Calculated properties

Q: What does DFT (PBEsol) give for orthorhombic MnFe₂ (Cmme, orthorhombic) ((100) biaxial strain, ε = +1.6%)?
A: The calculated band gap Eg is 0.00 eV.

Task: estimate the PET-OMAD-S+D3(BJ) (machine-learned potential) result for wurtzite CdS (P63mc).
Answer: V/N 24.0 Å³ per atom
In the lab, it shows a volume of 25.12 Å³/atom (diffraction).

Task: estimate the DFT (PBE) result for tetragonal Ca₂ZrNbO₆ (I4/m, tetragonal).
Answer: enthalpy of formation -2.98 eV per atom

Q: What does optB88-vdW give for orthorhombic ZrTiGe₂ (Pmmn, orthorhombic)?
A: The electronic density of states near the Fermi level (within about 0.2 eV) is 0.421 states/eV per atom.